Calculations on the (1-12) face of triclinic Gd7O26Ti8 in P1, No. 1 with r²SCAN+U yield a H adsorption energy at an anion site of -0.74 eV.

With DFT (r2SCAN), we obtain for a neutral O vacancy in rhombohedral Cd2HgO3 in R-3m, No. 166 (under oxygen-rich conditions) a formation energy of 1.51 eV.

Calculations on gamma-yttrium disilicate with DFT (r2SCAN) yield an average volume per atom of 12.9 A^3/atom. In the lab, Y2Si2O7 (C2/m) shows a volume of 12.92 Å³/atom (280 K, diffraction).

With DFT (r2SCAN), we obtain for the (110) surface of Pd8Se in I4/mmm an E_vac − EF of 4.81 eV.

Calculations on PbBi2O6 in P42/mnm with DFT (r2SCAN) yield a mass per unit volume of 8.92 g cm⁻³, an energy relative to the most stable decomposition products of 61 meV/atom, an E_coh of 3.71 eV per atom and a density of states at the Fermi level of 0.30 per eV per atom.

With r²SCAN+rVV10, we obtain for orthorhombic CdCsSmTe3 in Cmcm, No. 63 (remark: no self-trapped carrier was found) an energy gain upon hole self-trapping of 0.00 eV.

Calculations on Hg7Zn8SnS16 in P1 with r²SCANh yield an average volume per atom of 22.7 A^3/atom.

With DFT (r2SCAN), we obtain for the (100) face of orthorhombic Cu2I3Rb in Pnma, No. 62 a VBM depth below vacuum of 4.56 eV.

Calculations on the (10-10) face of hexagonal Ni12P7Y2 in P-6, No. 174 (nonmagnetic calculation) with DFT (r2SCAN) yield an E_surf of 1.36 J/m^2.

With DFT (r2SCAN), we obtain for Zr8SnSi7O32 in I-4 an average volume per atom of 10.1 A^3/atom.

With DFT-PBEsol, we obtain for the (100) face of orthorhombic yttrium orthoaluminate (YAlO3) in Pnma, No. 62 an E_surf of 1.60 J/m^2.

With DFT (r2SCAN), we obtain for the (0001) face of rhombohedral C2Nb2V in R-3m, No. 166 an E_vac − EF of 4.60 eV.

With r²SCAN (on a learned potential's structures, which DFT didn't relax again where its forces were small, with any size correction from that potential's own relaxations), we obtain for orthorhombic Ca2O4Zr in Pbam, No. 55 a migration energy Em of H_i along the easiest route of 0.445 eV.

With DFT (r2SCAN), we obtain for a neutral N vacancy in Ti6N5 in C2/m a change in net magnetic moment per vacancy of 0.00 μB.

With r²SCAN's bands and phonons, by Fröhlich's formula, we obtain for BaBe(AsO4)F in Cc a Fröhlich coupling constant α of the more strongly coupled carrier (r2SCAN phonons) of 13.4.

With DFT (r2SCAN), we obtain for Pt15AgB16 in Cm a magnetic moment of 0.00 μB/atom.

Calculations on columbite-type MgV2O6 in Pbcn with r²SCAN, of the electrons alone, at long wavelengths yield a birefringence δ of 0.246 and an index of refraction (n) of 2.366.

With DFT (r2SCAN), we obtain for a neutral O vacancy in cubic Li2NiO8Sn3 in P4_332, No. 212 a change in net magnetic moment per vacancy of 0.00 μB.

Calculations on triclinic Ag8AsHf4O32P7 in P1, No. 1 with r²SCANh yield a computed fundamental gap including spin–orbit effects of 3.17 eV, a mass per unit volume of 5.35 g cm⁻³ and an energy relative to the most stable decomposition products of 43 meV/atom.

Calculations on the (20-21) face of hexagonal Ge3ThTi in P6_3/mmc, No. 194 with DFT (r2SCAN) yield an E_surf of 1.19 J/m^2.

Calculations on orthorhombic Mo3Sc2Si4 in Pnma, No. 62 with DFT (r2SCAN) yield an elongation of the equilibrium morphology of 1.01, an ECS flatness of 1.023, a fraction of the Wulff shape covered by the predominant {hkl} family of 15 %, an area-averaged γ of the equilibrium crystal shape (ECS) of 2.15 J/m^2, an energy of formation of a 5 nm nanocrystal of -0.484 eV per atom and a sphericity Ψ of the equilibrium particle shape of 0.96.

Calculations on tetragonal Mg2SeTe in I-42d, No. 122 with derived from HSE06, and from the study of doping limits (r²SCAN+rVV10, against HSE06's band edges) yield a Fermi energy range ΔEF between the two doping limits of 3.27 eV.

Calculations on orthorhombic GeMgSr in Pnma, No. 62 with DFT (r2SCAN) yield a mass per unit volume of 3.97 g cm⁻³, an energy relative to the most stable decomposition products of 12 meV/atom and an E_coh of 3.09 eV per atom.

With PBEsol ΔSCF, scaled to measurement, we obtain for La2SiO4Se in Pbcm an estimated energy of the first Ce³⁺ 4f–5d absorption band of 3.64 eV.